First-principles data

## Nb2Mo2S5Se3 [P1], Te substituting for Se (site 1 of 3), 1 in 6
PET-OMat-S (machine-learned potential) results
remark: doubtful: it includes the strain energy of another functional's geometry
substitution energy E$_{sub}$: 0.56 eV

## Mg2MnGaN4 [Pmn21]
SCAN results
largest on-site spin moment: 1.790 μB

## Hf$_{2}$ZnC [R-3m, No. 166], V$_{Zn}^{×}$, 28-atom cell, from the pure elements
DFT (LDA) results
remark: doubtful: it includes the strain energy of another functional's geometry
formation energy E$_{f}$: 1.84 eV

## MgYAu$_{4}$Zn$_{2}$ [R-3m, No. 166], (11-20) surface, 6.7 Å film
DFT-HSE06 results
calculated band gap: 0.00 eV

## VPtSe3Te [Pm]
HSE06+D3(BJ) results
net magnetic moment μ: 0.16 μB/atom

## MgCu$_{2}$SnTe$_{4}$ [P-42m, No. 111], Te$_{Sn}^{×}$, 32-atom cell
HISS results
electronic DOS in a window of about ±0.4 eV centered on the Fermi energy: 0.048 states/eV per atom

## YPtAs [P63/mmc], La substituting for Y (site 1 of 2), 1 in 12
DFT-PBEsol results
electronic DOS in a window of about ±0.4 eV centered on the Fermi energy: 0.284 states/eV per atom

## MnFe$_{9}$CoPt [P4mm, No. 99], Cu$_{Fe}$ (site 2 of 6), 1 in 18
DFT-PBEsol results
electronic DOS in a window of about ±0.4 eV centered on the Fermi energy: 1.030 states/eV per atom
DOS spin polarization near E$_{F}$: -5.02 %
net spin magnetic moment per cell: 47.48 μB
largest on-site spin moment: 2.705 μB

## Mn$_{3}$FeAl$_{4}$ [P4/mmm, No. 123], Co$_{Fe}$, 1 in 4
PBEsol+DMFT results
maximum long-time d-shell magnetic moment in the paramagnetic phase: 2.176 μB
max. d-shell μ$_{inst}$: 2.700 μB

## Ru3Rh2Co7 [P3m1], Ag substituting for Ru (site 1 of 3), 11.1% Ag
DFT-HSE06 results
electronic DOS in a window of about ±0.4 eV centered on the Fermi energy: 0.417 states/eV per atom
DOS spin polarization near E$_{F}$: -0.68 %
net spin magnetic moment per cell: 52.92 μB
largest on-site spin moment: 2.370 μB

## PbSnSTe [P2$_{1}$/m, No. 11], (010) surface, 4.3 Å film
LAK results
ionization potential (IP): 4.79 eV

## Cs$_{3}$K$_{2}$AgSb$_{2}$ [R-3m, No. 166], (11-20) surface, 9.3 Å film
r2SCAN+SOC results
remark: doubtful: it includes the strain energy of another functional's geometry
surface energy γ: 0.33 J m-2

## Cd$_{2}$HgS$_{2}$Te [I-4m2, No. 119], (100) surface, 8.6 Å film
sX-LDA results
ionization potential (IP): 5.84 eV

## Cu$_{2}$ZnIn$_{2}$S$_{5}$ [Cm, No. 8]
MACE-MPA-0 (machine-learned potential) results
mean atomic volume: 21.6 Å3/atom

## Cd2Zn3STe4 [R3m], (11-20) surface, 4.3 Å film
HISS results
conduction band minimum below the vacuum level: 2.91 eV

## Li$_{2}$TaNbO$_{6}$ [P4mm, No. 99], Ti$_{Nb}$, 1 in 4
MS-B86bl results
net spin magnetic moment per cell: 1 μB
largest on-site spin moment: 0.190 μB

## Ge2SbTe2Se [Pm]
DFT-HSE06 results
calculated band gap: 0.00 eV

## ZrV2Ga4 [I4/mmm]
PBEsol+DMFT results
maximum long-time d-shell magnetic moment in the paramagnetic phase: 0.227 μB
max. d-shell μ$_{inst}$: 1.906 μB
ratio of the quasiparticle effective mass to the band mass: 1.241

## Ti$_{5}$Sn [Cmmm, No. 65], (100) surface, 4.0 Å film
DFT-r2SCAN results
work function φ: 3.83 eV

## chalcopyrite-type CuPN$_{2}$, Hf$_{Cu}$, 1 in 10
DFT (LDA) results
remark: doubtful: it includes the strain energy of another functional's geometry
substitution energy E$_{sub}$: 2.50 eV

## Tl$_{2}$ZrS$_{3}$ [P2$_{1}$/m, No. 11], Ti$_{Zr}$, 1 in 4
DFT-HSE06 results
remark: doubtful: it includes the strain energy of another functional's geometry
substitution energy E$_{sub}$: 1.22 eV

## Sc$_{2}$SiSe [R-3m, No. 166]
r2SCAN+SOC results
heat of formation: -1.34 eV atom⁻¹

## In3Al5N7P [P3m1], neutral In-on-Al antisite (site 5 of 5), 48-atom cell, from the pure elements
DFT-HSE06 results
remark: doubtful: it includes the strain energy of another functional's geometry
formation energy E$_{f}$: 1.86 eV

## beta-InSe [P63/mmc]
GW (G₀W₀@PBEsol) results
calculated maximum gap around the Fermi energy: 1.025 eV
calculated energy gap between occupied and unoccupied states: 1.025 eV
measured: band gap = 1.34 eV (as the energy of the lowest free exciton, at 17 K, by optical absorption, on a single crystal)